cubic perovskite KMnF3 (Pm-3m) was studied in HSE06+D3, where its volume per atom equals 14.6 Å3/atom. In experiments on KMnF3 (Pm-3m), the volume is 14.65 Å³/atom (293 K, diffraction).